crystal & symmetry & observed & theory & remark & result \\
\hline
monoclinic Ba$_2$PdCl$_6$ & P2$_1$/c, #14 & - & r²SCAN+rVV10 & - & calculated smallest direct band-gap energy E$_g$,dir 2.01 eV \\
HgIn4Br4 & C2/m & - & HSE06 & - & calculated smallest direct band-gap energy E$_g$,dir 1.61 eV; bandgap calculated with spin–orbit coupling (SOC) 1.53 eV; calculated minimum vertical band gap in the presence of SOC 1.57 eV \\
monoclinic Sm$_3$ReO$_8$ & P2$_1$/c, #14 & - & HSE06 & 4f levels left out & calculated smallest direct band-gap energy E$_g$,dir 3.09 eV; bandgap calculated with spin–orbit coupling (SOC) 2.97 eV; calculated minimum vertical band gap in the presence of SOC 2.97 eV \\
orthorhombic Ra(BF$_4$)Cl & Pmn2$_1$, #31 & - & HSE06 & - & calculated smallest direct band-gap energy E$_g$,dir 7.05 eV; bandgap calculated with spin–orbit coupling (SOC) 7.02 eV; calculated minimum vertical band gap in the presence of SOC 7.02 eV \\
triclinic RbV$_2$Br$_8$ & P$\bar{1}$, #2 & - & HSE06 & - & calculated smallest direct band-gap energy E$_g$,dir 0.40 eV \\
triclinic C$_{20}$H$_{18}$CoN$_6$O$_{10}$ & P$\bar{1}$, #2 & - & HSE06 & - & calculated smallest direct band-gap energy E$_g$,dir 3.50 eV \\
orthorhombic Rb$_2$AgCdCl$_5$ & Cmc2$_1$, #36 & - & HSE06 & - & calculated smallest direct band-gap energy E$_g$,dir 3.68 eV; bandgap calculated with spin–orbit coupling (SOC) 3.61 eV \\
tetragonal GeO$_2$ & I$\bar{4}$2d, #122 & GeO2 (rutile, P42/mnm): band gap 4.6 eV (single crystal, spectroscopic ellipsometry), band gap 4.68 eV & HSE06 & - & calculated smallest direct band-gap energy E$_g$,dir 6.05 eV; bandgap calculated with spin–orbit coupling (SOC) 5.78 eV \\